First-principles data

When Hg3S2Se (R3m) is calculated with PBEsol, the average volume per atom is 26 Å³/atom. When WMoSe6 (P3m1) is calculated with PBEsol, the average volume per atom is 29 Å³/atom. We ran LDA on CIF3 (Cmc21) ((010) in-plane biaxial strain of +0.75%) and found that its calculated band gap is 3.4 eV. When Ta3Pd2 (I4/mmm) (+3% biaxial strain in (100), no Poisson relaxation) is calculated with v2-sregTM, the calculated band gap is 0.0 eV. We ran r2SCAN on CsNaZnS2 (C2/c) ([100] axis strained uniaxially by -1.5%) and found that its harmonic average of the effective mass of holes over crystal directions is 0.903 m₀, its elastic strain energy is 0.357 meV/atom and its uniaxial tensile stress (negative in compression) is -0.285 GPa. When Hg3SeTe2 (I-4m2) is calculated with PBEsol, the average volume per atom is 33 Å³/atom. We ran SevenNet-l3i5 (machine-learned potential) on CrRuFe2 (P4/mmm) ([110] axis strained uniaxially by +0.8%) and found that its elastic strain energy is 0.615 meV/atom and its uniaxial tensile stress (negative in compression) is 2.046 GPa. We ran HISS on Co4ZnGa3 (P4/mmm) and found that its lowest Γ-point phonon frequency excluding acoustic modes (imaginary reported as negative) is 108.3 cm⁻¹. We ran r2SCAN on AgAuTl2Te8 (P-1) and found that its DOS within ~0.4 eV of E_F is 0.493 states/eV per atom. When YZnSn (P63/mmc) (+1% biaxial strain in (0001), no Poisson relaxation) is calculated with r²SCAN+D3(BJ), the DOS within ~0.2 eV of E_F is 0.437 states/eV per atom, the elastic strain energy is 2.770 meV/atom and the direction-averaged in-plane stress σ_ip (positive for tension) is 1.932 GPa. When CdZrSi2O7 (C2) (uniaxially strained by -4.5% along [100], zero transverse strain) is calculated with G0W0+BSE, the exciton binding energy (lowest direct state) is 0.639 eV, the energy of the first bright exciton is 6.104 eV and the refractive index at 589 nm including excitonic effects is 1.836. When Fe3Ni (Cmmm) is calculated with MS0, the net magnetic moment μ is 2.1 μB/atom. Measurements on Nb3Ge (Pm-3n) find a volume of 17.25 Å³/atom (diffraction). When A15 Nb3Ge (Pm-3n) is calculated with PET-OMat-S (machine-learned potential), the average volume per atom is 17 Å³/atom. We ran HSE06+D3(BJ) on C14H22Cl2Cu2N4O2 (P-1) and found that its calculated band gap is 1.5 eV. We ran HSE06 on Hf2TiW3C2 (P3m1) ((0001) in-plane biaxial strain of +2.25%) and found that its calculated band gap is 0.0 eV. When Pb2MgS3 (I4/mmm) is calculated with LDA (remark: doubtful: it includes the strain energy of another functional's geometry), the formation enthalpy is -0.8 eV atom⁻¹. When AgNi3Cu3Al (R3m) is calculated with EAM (force field), the compression modulus is 129 GPa. When Y3Ta2N5O2 (I4/mmm) (at 5 GPa) is calculated with rMS-RPBEl, the electron effective mass m* is 0.13 m₀. When Sn4S6SeTe (P3m1) (at the lattice parameters of Zr4S6SeTe) is calculated with HSE06, the DOS within ~0.4 eV of E_F is 0.100 states/eV per atom. When HfTi4S10 (P-3m1) is calculated with r²SCAN+rVV10 (remark: doubtful: it includes the strain energy of another functional's geometry), the formation enthalpy is -1.6 eV atom⁻¹. We ran r²SCAN-L on Pd3TeSSe4 (P3m1) (+1.5% biaxial strain in (0001), no Poisson relaxation) and found that its calculated band gap is 0.0 eV. When NbV2Ge6 (C222) is calculated with SOGGA, the DOS within ~0.2 eV of E_F is 0.559 states/eV per atom. We ran r²SCAN+D3(BJ) on C10F4N4S4 (P21/c) (remark: doubtful) and found that its harmonic average of the effective mass of holes over crystal directions is 2.148 m₀. We ran evGW0@PBEsol on MgZnS2 (P-4m2) ((001) in-plane biaxial strain of +1.5%) and found that its calculated min. direct gap is 4.117 eV.